Compound	Space group	System	Theory	Remark	Result	experiment
CaFe4Al8	No. 12	-	HSE06	-	DOS within ~0.4 eV of E_F 0.288 states/eV per atom; electron spin polarization in an energy window around E_F -23.25 %; maximum local spin moment 2.588 μ_B	CaFe4Al8 (I4/mmm): ordered moment = 0.714 μB (for Fe, 4 K, neutron powder diffraction)
WSe3	P21/m	-	rVV10	-	DOS within ~0.4 eV of E_F 0.407 states/eV per atom	-
CoNiAs	No. 62	Ni_As^× center, 24-atom host supercell	PBEsol	-	DOS within ~0.4 eV of E_F 0.823 states/eV per atom; electron spin polarization in an energy window around E_F -22.31 %; net μ_spin per cell 3.764 μ_B; maximum local spin moment 0.870 μ_B	-
YRhNiB2C	No. 119	C_i^× center, 30-atom host supercell	vdW-DF2	-	DOS within ~0.4 eV of E_F 0.290 states/eV per atom	-
Pd9AuSn2	No. 123	-	r2SCAN	-	DOS within ~0.4 eV of E_F 0.727 states/eV per atom	-
Ti5Nb3CN7	No. 8	Mo_Nb center (site 2 of 2), 1 of 6 replaced	PBEsol	-	DOS within ~0.4 eV of E_F 0.407 states/eV per atom	-
SrReSi	No. 129	-	HISS	-	DOS within ~0.4 eV of E_F 0.577 states/eV per atom	-
Ca3Pt2Rh2Ge4	C2/m	In substituting for Ge (3-fold site), 1 in 12	HSE06	-	DOS within ~0.4 eV of E_F 0.317 states/eV per atom	-
ScCu2Ga3	No. 191	-	mBEEF	-	DOS within ~0.4 eV of E_F 0.290 states/eV per atom	-
Sc2InAlC	P4/mmm	Sn substituting for In, 1 in 6	r2SCAN+SOC	-	DOS within ~0.4 eV of E_F 0.296 states/eV per atom	-
ZrNi8Zn3	No. 156	Al_Zn center (next to 12 Ni, 1 Zn and 3 Zr), 1 of 9 replaced	HISS	-	DOS within ~0.4 eV of E_F 0.482 states/eV per atom	-
Ni3CuAl4	No. 229	Zn_Al center, 1 of 16 replaced	HSE06	-	DOS within ~0.4 eV of E_F 0.268 states/eV per atom	-
Hf2IrAl8	No. 123	O_i^× center, 33-atom host supercell	r2SCAN	-	DOS within ~0.4 eV of E_F 0.327 states/eV per atom	-
Mo4ReS8Se2	Cm	-	r2SCAN+D3(BJ)+SOC	-	DOS within ~0.4 eV of E_F 0.437 states/eV per atom	-
Sr2IrRh3	No. 166	-	r2SCAN	-	DOS within ~0.4 eV of E_F 1.027 states/eV per atom	-
SnSi15	No. 156	V_Si^× center (site 11 of 15), 64-atom host supercell	r2SCAN	-	DOS within ~0.4 eV of E_F 0.089 states/eV per atom	-
VMoO5	P4/n	Mn substituting for Mo, 1 in 4	HSE06	doubtful: it relaxed to a cell whose proportions differ from the given one's by over 8%	DOS within ~0.4 eV of E_F 0.063 states/eV per atom; electron spin polarization in an energy window around E_F -97.29 %; net μ_spin per cell 3 μ_B; maximum local spin moment 3.160 μ_B	-
FeSi2	No. 123	Pt_Si center, doped with 25% platinum	HSEsol	-	DOS within ~0.4 eV of E_F 0.511 states/eV per atom	-
MgPt2Ga	No. 139	Cd_Mg center, 1 of 8 replaced	PBEsol	-	DOS within ~0.4 eV of E_F 0.252 states/eV per atom	-
SnTe2	No. 164	-	PBEsol	doubtful	DOS within ~0.4 eV of E_F 0.636 states/eV per atom	-
Zr4NbN5	R-3m	neutral Nb-on-Zr antisite (site 1 of 2), 30-atom cell	r2SCAN+SOC	-	DOS within ~0.4 eV of E_F 0.301 states/eV per atom	-
Zr4C2NO	No. 166	-	PBEsol	-	DOS within ~0.4 eV of E_F 0.298 states/eV per atom	-
Au6Ag5Sn	No. 12	-	r2SCAN+SOC	-	DOS within ~0.4 eV of E_F 0.281 states/eV per atom	-
Ba2InTe4	No. 11	Y_Ba center (11-fold site), 1 of 8 replaced	r2SCAN	doubtful: the cells may differ in a second way, such as a distortion that only some of them made, so their differences needn't come from the stated change	DOS within ~0.4 eV of E_F 0.127 states/eV per atom	-
Sc3InS	No. 221	In_S^× center, 40-atom host supercell	r2SCAN+D3(BJ)-ATM	-	DOS within ~0.4 eV of E_F 0.521 states/eV per atom	-
Mg2YCu9	No. 12	-	GAM	-	DOS within ~0.4 eV of E_F 0.425 states/eV per atom	-
CuNiIrS4	No. 74	-	HSE06	doubtful: the average over energy may be far from the value at the Fermi level itself, and can even change the other way	DOS within ~0.4 eV of E_F 0.213 states/eV per atom	-
CaAg2Cu9	No. 12	O_i^× center, 36-atom host supercell	HSEsol	-	DOS within ~0.4 eV of E_F 0.237 states/eV per atom	-
Zr5Ge2Sb	Fmmm	neutral Zr interstitial, 32-atom cell	HSE06	-	DOS within ~0.4 eV of E_F 0.563 states/eV per atom	-
AlB2-type MnB2	-	-	LDA	-	DOS within ~0.4 eV of E_F 0.237 states/eV per atom; maximum local spin moment 2.641 μ_B	ordered moment = 2.6 μB (powder, for Mn, neutron diffraction)
Mg2Pd3Cu3	No. 47	Mg_Cu^× center (next to 4 Cu, 4 Mg and 4 Pd), 32-atom host supercell	r2SCAN	-	DOS within ~0.4 eV of E_F 0.225 states/eV per atom	-
kappa-phase Zr9Mo4O3	-	F_O center, 1 of 6 replaced	PBEsol	-	DOS within ~0.4 eV of E_F 0.700 states/eV per atom	-